Q: What does DFT-PBEsol give for Ga2AlN3 (space group C2/c)?
A: The volume is 9 Å³ per atom.

Task: estimate the AM05 result for Au$_3$CuSn$_4$ (space group P$\bar{3}$m1) (-2% isotropic strain within the (0001) plane).
Answer: volume 21 Å³ per atom

Q: What does DFT-PBEsol give for anatase-type ZrO$_2$?
A: The volume is 14 Å³ per atom.
In the lab, ZrO2 (P21/c) shows a volume of 11.72 Å³/atom (diffraction).

Q: What does rigid-ion Morse (force field) give for SnSi3O8 (space group C2) (+3% uniaxial strain along [010])?
A: The volume is 15 Å³ per atom.

Q: What does optB88-vdW give for cuprite Cu$_2$O?
A: The volume is 13 Å³ per atom.
Experimentally, it has a volume of 12.96 Å³/atom (diffraction).

Q: What does PET-OMat-S+D3(BJ) (machine-learned potential) give for InSc$_2$Y$_2$N$_5$ (space group R3m) (+0.5% isotropic strain within the (0001) plane)?
A: The volume is 13 Å³ per atom.

Q: What does DFT-PBE give for Al$_3$GaPAs$_3$ (space group R3m) (-2% isotropic strain within the (0001) plane)?
A: The volume is 22 Å³ per atom.

Task: estimate the PET-OMat-S (machine-learned potential) result for BaPbSn2O6 (space group Amm2) (+0.8% biaxial strain in the (001) plane).
Answer: volume 15 Å³ per atom

Q: What does MACE-MPA-0 (machine-learned potential) give for NiCoFe$_2$B$_2$ (space group Fmm2)?
A: The volume is 9 Å³ per atom.

Task: estimate the DFT-PBEsol result for ZrRbCsCl$_6$ (space group F$\bar{4}$3m).
Answer: volume 30 Å³ per atom

Task: estimate the BLYP result for AlIn$_5$As$_6$ (space group Cm).
Answer: volume 31 Å³ per atom

Task: estimate the DFT-PBE result for PbSnSSe (space group P3m1).
Answer: volume 29 Å³ per atom

Task: estimate the DFT (r2SCAN) result for rock-salt GeSe (space group Fm$\bar{3}$m).
Answer: volume 22 Å³ per atom
In the lab, GeSe (Pnma) shows a volume of 22.57 Å³/atom (diffraction).

Task: estimate the SevenNet-0 (machine-learned potential) result for GeO2 (space group Fm-3m).
Answer: volume 9 Å³ per atom
Measurements on GeO2 (P42/mnm) find a volume of 9.20 Å³/atom (diffraction).

Q: What does DFT (r2SCAN) give for TiHf$_3$N$_4$ (space group Pm$\bar{3}$m) (+1% isotropic strain within the (111) plane)?
A: The volume is 11 Å³ per atom.

Task: estimate the MACE-MPA-0 (machine-learned potential) result for WMo (space group Cmmm) (-1% biaxial strain in the (001) plane).
Answer: volume 16 Å³ per atom

Q: What does PET-OMAD-S (machine-learned potential) give for InBPAs (space group P3m1) (+0.8% isotropic strain within the (10$\bar{1}$0) plane)?
A: The volume is 19 Å³ per atom.

Task: estimate the DFT-PBEsol result for Ni$_2$CoCrB$_4$ (space group Pm) (+1.5% isotropic strain within the (001) plane).
Answer: volume 8 Å³ per atom

Task: estimate the PET-OMat-S (machine-learned potential) result for Ga2AlNSb2 (space group Imm2).
Answer: volume 22 Å³ per atom

Task: estimate the GFN1-xTB (tight binding) result for In3GaAl3P7 (space group R3m).
Answer: volume 24 Å³ per atom

Q: What does DFT (r2SCAN) give for Ge$_2$SiC (space group Cm) (+1.5% axial strain in the [001] direction)?
A: The volume is 16 Å³ per atom.

Q: What does LAK give for CuPt-ordered Ga$_2$PAs?
A: The volume is 22 Å³ per atom.

Q: What does DFT-PBEsol give for SiO$_2$ (space group C2)?
A: The volume is 17 Å³ per atom.
In experiments on SiO2 (P3221), the volume is 12.54 Å³/atom (diffraction).

Q: What does DFT-PBE give for Al$_7$PAs$_6$ (space group Imm2) (-1% isotropic strain within the (001) plane)?
A: The volume is 23 Å³ per atom.